Compound; Space group; Case; Functional; Remark; Formation energy from the elements [eV/atom]; measured
ScTa3Re2; #44; -; DFT-r2SCAN; -; -0.24; -
HfTiN; #65; -; DFT-PBE; doubtful: it includes the strain energy of another functional's geometry; -1.27; -
Sb4SeTe5; #12; sheet, 1 layer thick; rev-vdW-DF2; -; -0.09; -
BaCaMoWO8; #82; -; DFT-r2SCAN; doubtful: it includes the strain energy of another functional's geometry; -2.80; -
Co2Cu; #12; -; DFT (LDA); -; 0.13; -
KLi3Nb4O12; #146; -; DFT-PBEsol; -; -2.60; -
NaLiTa2O6; #146; -; DFT (LDA); doubtful: it includes the strain energy of another functional's geometry; -2.97; -
TiRe; #65; -; DFT-PBE; -; -0.30; -
CdBiO2Cl; #11; sheet, 1 layer thick; DFT (LDA); -; -1.13; -
CuAgAl2S2Se2; P1; -; DFT (LDA); -; -0.75; -
Pb4Sn4S4Te3Se; #139; -; PET-OMAD-S (machine-learned potential); -; -0.38; -
hafnium titanate; #5; -; MACE-MPA-0+D3(BJ) (machine-learned potential); -; -3.48; HfTiO4 (orthorhombic alpha-PbO2 type, disordered, Pbcn): formation enthalpy -2034 kJ/mol (powder, 298 K, oxide-melt solution calorimetry with tabulated oxide enthalpies)
La4P3N; Pm-3m; -; PET-OMAD-S (machine-learned potential); -; -1.22; -
VCoSi; #216; -; DFT-r2SCAN; -; -0.54; -
WTeMo2O12; #75; -; DFT-PBEsol; -; -1.72; -
CdCuAl4O8; #216; -; DFT-PBEsol; -; -2.37; -
Ga5AsSb4; I-4m2; -; PET-MAD-S 1.6 (machine-learned potential); -; -0.26; -
3R-tantalum disulfide; -; sheet, 1 layer thick; MACE-MPA-0 (machine-learned potential); doubtful: it includes the strain energy of another functional's geometry; -1.05; -
Cs2AgBiI5Br; #107; -; DFT-PBEsol; -; -1.07; -
NiFe; #51; -; vdW-DF2; doubtful: it includes the strain energy of another functional's geometry; 0.00; -
Pt6SeS5Te6; #157; -; rev-vdW-DF2; doubtful: it includes the strain energy of another functional's geometry; -0.33; -
orthorhombic ZnGeN2; Pna21; -; PET-MAD-S 1.6 (machine-learned potential); -; -0.38; -
D019 Ti3In; #194; -; PET-OMAD-S (machine-learned potential); -; -0.17; -
AuAl; #11; -; PBE+D3(BJ); doubtful: it includes the strain energy of another functional's geometry; -0.40; AuAl (phase not stated): formation enthalpy -18.5 kcal/mol (298 K)